Simulation summary

| formula | space group | system | functional | remark | result | measured |
|---|---|---|---|---|---|---|
| InAl3P2As2 | Pm | +0.8% biaxial strain in the (001) plane | PBE | doubtful | static k value 12.3 | - |
| GeSi7 | R3 | -0.5% biaxial strain in the (0001) plane | PBEsol | - | strain energy 0.541 meV per atom; direction-averaged in-plane stress σ_ip (positive for tension) -0.913 GPa | - |
| Ni3FeSi2 | P-3m1 | in the unit cell of PdNi3Si2 | PBEsol | - | magnetic moment 0.28 μ_B/atom | - |
| ZrPbO3 | P4mm | +3.6% (100) biaxial strain | rVV10 | - | electron band mass 0.35 m_e | - |
| Au3KS2 | C2/m | (001) biaxial strain, ε_∥ = -2.25%, ε_⊥ = 0 | HSE06@PBE | - | computed E_g^dir 2.020 eV | - |
| Ga2SrSe4 | Cccm | - | GLLB-SC | - | computed E_g^dir 3.269 eV | - |
| Ga2AsBr | R3m | -1% (0001) biaxial strain | PBE+SOC | - | computed E_g^dir 1.112 eV | - |
| Ba2TiFeO6 | P4/mmm | - | PBEsol | - | polycrystalline transverse sound velocity 4.063 km s⁻¹; elastic Debye temperature θ_D 583.4 K | - |
| Ti2BaCaO6 | Pmm2 | - | optB88-vdW | - | computed E_g^dir 2.384 eV | - |
| Ta2ZrC3 | P2_1/m | +1% [001] uniaxial strain | r2SCAN | - | maximum distance from Ta to its first-shell neighbors 2.265 Å; ⟨ε_⊥⟩ -0.241 % | - |
| 2H-SiC | P6_3mc | -3% [1-100] uniaxial strain | GLLB-SC | - | computed E_g^dir 5.355 eV | unstrained SiC (3C, F-43m): smallest direct gap = 6.0 eV (298 K) |
| Ag3Ni | Pmm2 | - | EAM (force field) | without LO-TO splitting | highest phonon wavenumber at q = 0 (without LO–TO splitting) 191 cm-1 | - |
| Sb2SSeTe | - | ultrathin sheet | PBE+D3(BJ) | without LO-TO splitting | highest phonon wavenumber at q = 0 (without LO–TO splitting) 247 cm-1 | - |
| Y4Sb2Se3 | P-43m | - | LDA | doubtful: it includes the strain energy of another functional's geometry | E_form -0.95 eV atom⁻¹ | - |
| NbTa3N4 | C2 | [010]–[100] shear strain: +3.38% | mBJ | doubtful | electron band mass 0.51 m_e | - |
| HfMn5La3O14 | P321 | - | PBE+U | - | atomic volume 14.1 Å^3/atom | - |
| Al2YLaO6 | Imm2 | [001]–[100] shear strain: +5.4% | PBEsol | - | electron band mass 0.86 m_e | - |
| AuKSeO6 | P312 | under 12 GPa pressure | PBEsol+D3 | - | computed E_g^dir 1.555 eV | - |
| PtIrTaW | Pmm2 | - | SevenNet-0 (machine-learned potential) | - | atomic volume 15.9 Å^3/atom | - |
| Ni7FeMn6 | P4/mmm | -1.5% (001) biaxial strain | PBE | doubtful | strain energy -0.203 meV per atom | - |
| AlScN2 | I4_1/amd | - | revPBE | doubtful: it includes the strain energy of another functional's geometry | relative energy vs. the P3m1 polymorph 11.28 meV per atom | - |
| NbTaN2 | Imm2 | - | PET-MAD-S 1.6+D3(BJ) (machine-learned potential) | - | G_VRH 230.2 GPa; polycrystalline Young's modulus (Hill) 549.8 GPa; Hill-averaged Poisson ratio 0.194; polycrystalline longitudinal elastic wave velocity v_l 7.204 km s⁻¹; polycrystalline transverse sound velocity 4.439 km s⁻¹; elastic Debye temperature θ_D 661.2 K | - |
| PbSi2Ge3 | C222_1 | - | rSCAN | doubtful: it includes the strain energy of another functional's geometry | E_form 0.14 eV atom⁻¹ | - |
| W4SeS7 | R3m | -0.5% (0001) biaxial strain | PBE+D3(BJ) | - | computed E_g^dir 1.569 eV | - |
| TiGeO4 | Cmmm | on the lattice of SnGeO4 | PBE | - | G_VRH 90.09 GPa; polycrystalline Young's modulus (Hill) 217.9 GPa; Hill-averaged Poisson ratio 0.209; polycrystalline longitudinal elastic wave velocity v_l 7.371 km s⁻¹; polycrystalline transverse sound velocity 4.469 km s⁻¹ | - |
| CuH4GaO4 | P2/m | - | PBE+D3(BJ) | - | computed band gap E_g 0.00 eV | - |
| Li3As | P63/mmc | - | GW (G0W0@PBE) | - | computed E_g^dir 2.632 eV | - |
| HfSiO4 | F-43m | - | PBEsol | - | atomic volume 23.1 Å^3/atom | HfSiO4 (I41/amd): volume = 10.73 Å³/atom (diffraction) |
| Si3C2Ge | Cmc2_1 | - | GFN1-xTB (tight binding) | doubtful: it relaxed to a cell whose proportions differ from the given one's by over 8% | atomic volume 15.5 Å^3/atom | - |
| TiNbTa2N4 | P3m1 | +1% (0001) biaxial strain | PET-OMat-S (machine-learned potential) | - | atomic volume 10.7 Å^3/atom | - |
| Li2Fe2PAs | P4mm | -1.5% uniaxial strain along [001] | PBE | - | average DOS within approximately ±0.2 eV of the Fermi level 0.561 states/eV per atom | - |
| cubic TiBaO3 | Pm-3m | - | PBE | - | atomic volume 13.1 Å^3/atom | volume = 12.89 Å³/atom (diffraction) |